Q: What does DFT (PBEsol) give for an isolated sheet of MnTiCl6?
A: The lattice constant a is 6.157 Å, the average distance from each atom to its closest neighbor is 2.361 Å, the thickness excluding van der Waals radii is 2.732 Å, the shortest Ti nearest-neighbour distance is 2.347 Å and the largest Ti–ligand distance in the first coordination shell is 2.347 Å.

Task: estimate the DFT (PBE) result for TiTaAl2 (No. 156) (-2.4% biaxial strain in the (0001) plane).
Answer: lattice constant a 2.870 Å, c-axis lattice parameter 27.90 Å, D_calc 7.080 g/cm^3, average distance from each atom to its closest neighbor 2.826 Å, shortest Al nearest-neighbour distance 2.804 Å and largest Al–ligand distance in the first coordination shell 2.876 Å

Q: What does DFT (PBE) give for WMoN2 (P-3m1) (+1% biaxial strain in the (0001) plane)?
A: The lattice constant a is 2.887 Å, the c-axis lattice parameter is 5.709 Å, the D_calc is 12.40 g/cm^3, the average distance from each atom to its closest neighbor is 2.191 Å, the shortest Mo nearest-neighbour distance is 2.202 Å and the largest Mo–ligand distance in the first coordination shell is 2.202 Å.

Q: What does DFT (PBEsol) give for GaAl2 (No. 139) (at 7.5 GPa)?
A: The lattice constant a is 2.816 Å, the c-axis lattice parameter is 11.45 Å, the D_calc is 4.524 g/cm^3, the average distance from each atom to its closest neighbor is 2.752 Å, the shortest Ga nearest-neighbour distance is 2.764 Å and the largest Ga–ligand distance in the first coordination shell is 2.816 Å.

Q: What does DFT (PBEsol) give for MnP-type nickel monosilicide (-0.8% biaxial strain in the (001) plane)?
A: The lattice constant a is 5.048 Å, the b is 3.352 Å, the c-axis lattice parameter is 5.564 Å, the D_calc is 6.122 g/cm^3, the average distance from each atom to its closest neighbor is 2.261 Å and the shortest Si nearest-neighbour distance is 2.261 Å.
Experiment gives NiSi (orthorhombic Pnma) a = 5.186, b = 3.331 Å (Pnma setting, powder XRD, on the paper's own axes). Experiment gives unstrained NiSi (orthorhombic, Pnma) a density of 5.92 g/cm³ (theoretical density).

Q: What does DFT (PBEsol) give for zinc telluride (No. 181) (+2.25% biaxial strain in the (0001) plane)?
A: The lattice constant a is 4.362 Å, the c-axis lattice parameter is 9.390 Å, the D_calc is 6.213 g/cm^3, the average distance from each atom to its closest neighbor is 2.684 Å, the shortest Te nearest-neighbour distance is 2.684 Å and the largest Te–ligand distance in the first coordination shell is 2.684 Å.
Experimentally, unstrained ZnTe (zincblende, F-43m) has a density of 5.636 g/cm³.

Task: estimate the PBE+D3(BJ) result for SnSSe (No. 12) (+1% uniaxial strain along [010]).
Answer: lattice constant a 13.44 Å, b 3.795 Å, c-axis lattice parameter 6.476 Å, D_calc 5.232 g/cm^3, average distance from each atom to its closest neighbor 2.634 Å and shortest S nearest-neighbour distance 2.592 Å

Q: What does DFT (PBEsol) give for ordered Ga0.5In0.5As0.5Sb0.5 (No. 12) (at 4 GPa)?
A: The lattice constant a is 5.849 Å, the b is 5.537 Å, the c-axis lattice parameter is 5.960 Å, the D_calc is 7.444 g/cm^3, the average distance from each atom to its closest neighbor is 2.769 Å and the shortest Ga nearest-neighbour distance is 2.769 Å.

Task: estimate the PBE+D3(BJ) result for Zn2AsBr (No. 3).
Answer: lattice constant a 7.045 Å, b 4.109 Å, c-axis lattice parameter 9.392 Å, D_calc 5.232 g/cm^3, average distance from each atom to its closest neighbor 2.418 Å and interaxial angle β in the conventional cell 90.22 deg

Q: What does DFT (PBE) give for VAlO3 (No. 161) (no spin)?
A: The lattice constant a is 4.910 Å, the c-axis lattice parameter is 13.48 Å, the D_calc is 4.458 g/cm^3 and the average distance from each atom to its closest neighbor is 1.900 Å.

Q: What does DFT (PBEsol) give for Ti2TaWN4 (No. 156) (-3% biaxial strain in the (0001) plane)?
A: The lattice constant a is 2.791 Å, the c-axis lattice parameter is 11.22 Å, the D_calc is 11.33 g/cm^3, the average distance from each atom to its closest neighbor is 2.111 Å, the shortest N nearest-neighbour distance is 2.085 Å and the largest N–ligand distance in the first coordination shell is 2.215 Å.

Q: What does PBE+U give for MgNiGeO4 (Imma)?
A: The lattice constant a is 5.934 Å, the b is 5.934 Å and the c-axis lattice parameter is 8.455 Å.

Q: What does PBE+D3(BJ) give for 1T-TiSe2 (P-3m1) (-1% biaxial strain in the (0001) plane)?
A: The lattice constant a is 3.447 Å, the c-axis lattice parameter is 5.889 Å, the D_calc is 5.641 g/cm^3, the average distance from each atom to its closest neighbor is 2.534 Å, the shortest Ti nearest-neighbour distance is 2.534 Å and the largest Ti–ligand distance in the first coordination shell is 2.534 Å.
Measurements on unstrained TiSe2 (1T, P-3m1) find a = 3.536, c = 6.021 Å (powder X-ray diffraction). Measurements on unstrained TiSe2 (hexagonal, P-3m1) find a density of 5.26 g/cm³.

Task: estimate the DFT (r2SCAN) result for ordered Hf0.5Zr0.5O2 (No. 7) (-1.6% biaxial strain in the (001) plane).
Answer: lattice constant a 4.986 Å, b 4.963 Å, c-axis lattice parameter 5.310 Å, D_calc 8.434 g/cm^3, average distance from each atom to its closest neighbor 2.047 Å and shortest O nearest-neighbour distance 2.014 Å

Q: What does DFT (PBEsol) give for YLuAl2O6 (No. 164) (-3.6% biaxial strain in the (0001) plane)?
A: The lattice constant a is 3.275 Å, the c-axis lattice parameter is 11.81 Å, the D_calc is 6.264 g/cm^3, the average distance from each atom to its closest neighbor is 1.927 Å, the shortest Lu nearest-neighbour distance is 2.169 Å and the largest Lu–ligand distance in the first coordination shell is 2.169 Å.

Q: What does DFT (PBE) give for TiNb2N3 (No. 71)?
A: The lattice constant a is 3.067 Å, the b is 4.363 Å, the c-axis lattice parameter is 9.334 Å, the D_calc is 7.332 g/cm^3, the average distance from each atom to its closest neighbor is 2.149 Å and the shortest Nb nearest-neighbour distance is 2.187 Å.

Q: What does PBE+U give for Pb3Mn2Ge4O14 (No. 150)?
A: The lattice constant a is 8.796 Å and the c-axis lattice parameter is 4.859 Å.

Q: What does DFT (PBEsol) give for WMo5C6 (No. 38) (-1.5% uniaxial strain along [001])?
A: The lattice constant a is 5.632 Å, the b is 2.912 Å, the c-axis lattice parameter is 14.80 Å, the D_calc is 10.06 g/cm^3, the average distance from each atom to its closest neighbor is 2.172 Å and the shortest Mo nearest-neighbour distance is 2.170 Å.

Task: estimate the DFT (PBEsol) result for lithium metaniobate (No. 12) (-0.5% uniaxial strain along [010]).
Answer: lattice constant a 5.036 Å, b 9.582 Å, c-axis lattice parameter 5.051 Å, D_calc 4.117 g/cm^3, average distance from each atom to its closest neighbor 1.968 Å and shortest Li nearest-neighbour distance 2.035 Å
In experiments on unstrained LiNbO3 (R3c), the density is 4.7 g/cm³ (single crystal, Li-deficient).

Task: estimate the DFT (PBE) result for hexagonal BaVSe3 (P63/mmc) (+2% biaxial strain in the (0001) plane).
Answer: lattice constant a 7.152 Å, c-axis lattice parameter 5.918 Å, D_calc 5.386 g/cm^3, average distance from each atom to its closest neighbor 2.732 Å, shortest V nearest-neighbour distance 2.521 Å and largest V–ligand distance in the first coordination shell 2.521 Å
In experiments on unstrained BaVSe3 (P63/mmc), a = 6.999, c = 5.862 Å (diffraction).

Task: estimate the DFT (PBEsol) result for CuNiSeTe (No. 160) (at 8 GPa).
Answer: lattice constant a 3.584 Å, c-axis lattice parameter 17.25 Å, D_calc 8.533 g/cm^3, average distance from each atom to its closest neighbor 2.461 Å, shortest Se nearest-neighbour distance 2.413 Å and largest Se–ligand distance in the first coordination shell 2.479 Å

Q: What does DFT (PBE) give for HfNb3Si4 (Pm)?
A: The lattice constant a is 5.100 Å, the b is 3.767 Å, the c-axis lattice parameter is 6.636 Å, the D_calc is 7.419 g/cm^3, the average distance from each atom to its closest neighbor is 2.531 Å and the interaxial angle β in the conventional cell is 90.53 deg.

Task: estimate the DFT (PBE) result for hcp elemental magnesium (No. 194).
Answer: lattice constant a 3.193 Å, c-axis lattice parameter 5.182 Å, D_calc 1.764 g/cm^3, average distance from each atom to its closest neighbor 3.180 Å and minimum Mg–neighbor distance d_min 3.180 Å
When it is measured, a = 3.209, c = 5.213 Å (hcp, 293 K) and the density is 1.74 g/cm³ (HCP, 298 K).

Q: What does DFT (PBE) give for TaSi5C6 (No. 156) (+3% biaxial strain in the (0001) plane)?
A: The lattice constant a is 3.233 Å, the c-axis lattice parameter is 15.59 Å, the D_calc is 4.630 g/cm^3, the average distance from each atom to its closest neighbor is 1.934 Å, the shortest Si nearest-neighbour distance is 1.905 Å and the largest Si–ligand distance in the first coordination shell is 1.961 Å.